| Compound | Symmetry | System | Functional | Remark | Result | measured |
|---|---|---|---|---|---|---|
| MgVSbO6 | Cm | - | MS2 | - | theoretical bandgap energy 2.15 eV | - |
| SnGeSe4 | P2/m | sheet, 4 layers | optB86b-vdW | - | average DOS within approximately ±0.2 eV of the Fermi level 0.130 states/eV per atom | - |
| CsRbK2Se6 | Cm | - | GGA-PBEsol | - | m_e* 0.51 m0 | - |
| ordered W₀.₅Mo₀.₅Si₂(001) surface | I4₁/amd | 3.9 Å thick layer | GGA-PBEsol | - | average DOS within approximately ±0.2 eV of the Fermi level 1.126 states/eV per atom | - |
| AgAl₃(010) surface | C2/m | 5.9 Å thick layer | GGA-PBE | - | surface energy γ 0.87 J/m² | - |
| chalcopyrite ZnSiP₂ | I4̄2d | - | HSE | - | theoretical largest eigenvalue gap in the neighborhood of the Fermi level 2.031 eV; theoretical energy gap between occupied and unoccupied states 2.031 eV | band gap = 2.07 eV (chalcopyrite, 298 K, pseudodirect, possibly indirect) |
| NbSSe | R3m | - | PBE+D3(BJ) | - | average DOS within approximately ±0.2 eV of the Fermi level 0.885 states/eV per atom; mean Fermi speed 2.321 10⁵ m/s | - |
| β-FeB(001) surface | Pnma | 7.9 Å thick layer | r²SCAN | doubtful | WF 4.61 eV | FeB (Pnma): work function = 3.6 eV |
| ordered NiGe₀.₅Si₀.₅(110) surface | Pmm2 | 4.6 Å thick layer | MACE-MPA-0 (machine-learned potential) | - | surface energy γ 0.82 J/m² | - |
| CuAu-type NiPt | - | - | GGA-PBEsol | - | average DOS within approximately ±0.2 eV of the Fermi level 1.516 states/eV per atom; mean Fermi speed 3.219 10⁵ m/s; degree of spin polarisation around E_F -45.14 %; largest on-site spin moment 0.683 μB | Ni0.5Pt0.5 (alloy, Fm-3m): ordered moment = 0.28 μB (for Ni, magnetic diffuse neutron scattering) |
| GaAl₂Sb₃ | P3m1 | Zn_Al (site 1 of 2), dopant: Zn, 12.5% | GGA-PBE | - | theoretical largest eigenvalue gap in the neighborhood of the Fermi level 0.311 eV; theoretical energy gap between occupied and unoccupied states 0.000 eV | - |
| Mg₃ZnSn₂Si₂O₁₂ | R3 | - | GGA-PBEsol | doubtful | direction-averaged hole mass m_h (harmonic mean) 3.140 m0 | - |
| GeSiN2O | P21 | Ga substituting for Si, 1 in 6 | GGA-PBEsol | - | a-axis lattice constant 5.412 Å; lattice parameter b 5.036 Å; c lattice constant 5.438 Å; ⟨d_NN⟩ (dopant site, 4-fold coordination) 1.873 Å; relative change in volume per atom 2.475 % | - |
| ZnWO₄ | P2/c | Oᵢ×, simulation box of 24 atoms | HSE06@PBE | - | theoretical largest eigenvalue gap in the neighborhood of the Fermi level 4.292 eV; theoretical energy gap between occupied and unoccupied states 4.292 eV | - |
| CoAg₂Sn₂(112̄0) surface | P6̄m2 | 8.8 Å thick layer | GGA-PBEsol | - | mean nearest-neighbour distance 2.619 Å; slab thickness d between the centres of the outermost atoms 6.780 Å; minimum nearest-neighbour distance 2.492 Å | - |
| Ga2SeS | Cm | sheet, 1 layer | PBE0@PBE | - | theoretical direct band gap 3.865 eV | - |
| ZrTiSi2 | Pmc21 | - | GGA-PBE | - | average DOS within approximately ±0.4 eV of the Fermi level 0.367 states/eV per atom | - |
| In4GaP2As3 | Imm2 | - | GGA-PBE | without LO-TO splitting | ω_max(Γ) 305 cm^-1 | - |
| C₃Si(112̄0) surface | R3m | 8.5 Å thick layer | r²SCAN | doubtful: it includes the strain energy of another functional's geometry | surface energy γ 2.27 J/m² | - |
| Sn3SiGe4 | P3m1 | neutral Ge vacancy (site 2 of 4), 32-atom cell | GGA-PBEsol | - | theoretical energy gap between occupied and unoccupied states 0.000 eV | - |
| GaAl₂N₃ | - | thin (010)-oriented layer, approx. thickness: 14 Å, orientation: {110} (parent cubic basis) | revTPSS | - | electron affinity 3.22 eV | - |
| double perovskite Ba2MgWO6 | Fm-3m | neutral H interstitial, 30-atom cell, from the pure elements | GGA-PBE | - | E_f 1.68 eV | - |
| ZrTiNbN₃(010) surface | Imm2 | 8.8 Å thick layer | GGA-PBEsol | - | average DOS within approximately ±0.2 eV of the Fermi level 0.484 states/eV per atom | - |
| B₆N₃As₂P | P31m | - | LDA | - | formation energy from the elements -0.15 eV per atom | - |
| SnS₂(001) surface | Fd3̄m | 5.3 Å thick layer | BLYP+D3(BJ) | - | theoretical bandgap energy 1.05 eV | bulk SnS2 (P-3m1): band gap = 2.28 eV (single crystal, XPS and inverse photoemission) |
| TaS₂ | - | Br_S in a sheet, in-plane ε_xx = ε_yy = +1%, 1/24 substitution | GGA-PBE | - | a-axis lattice constant 3.373 Å; height difference Δz between the highest and lowest atoms 3.407 Å; ⟨d_NN⟩ (dopant site, 3-fold coordination) 2.756 Å; relative variation of the area per atom 0.000 % | - |
| GeSi5N8 | Pm | C substituting for N (site 3 of 8), 1 in 16 | r²SCAN | - | largest on-site spin moment 0.404 μB | - |
| Sn₂GeSi₃N₈ | Pm | - | r2SCAN+rVV10 | doubtful | direction-averaged hole mass m_h (harmonic mean) 2.090 m0 | - |
| rutile SnO₂(001) surface | P4₂/mnm | 4.8 Å thick layer | GGA-PBEsol | - | surface energy γ 2.15 J/m² | - |
| NbC | P6₃/mmc | - | GGA-PBE | - | volume 13.2 Å^3/atom | NbC (Fm-3m): volume = 11.16 Å³/atom (diffraction) |
| ZrGeO4 | I41/a | (001) surface, 10.7 Å film | GGA-PBE | - | mean nearest-neighbour distance 1.857 Å; slab thickness d between the centres of the outermost atoms 9.824 Å; minimum nearest-neighbour distance 1.805 Å | - |
| ordered Ta₀.₅Nb₀.₅C(112̄0) surface | P6̄m2 | 7.4 Å thick layer | BLYP | - | average DOS within approximately ±0.2 eV of the Fermi level 0.528 states/eV per atom | - |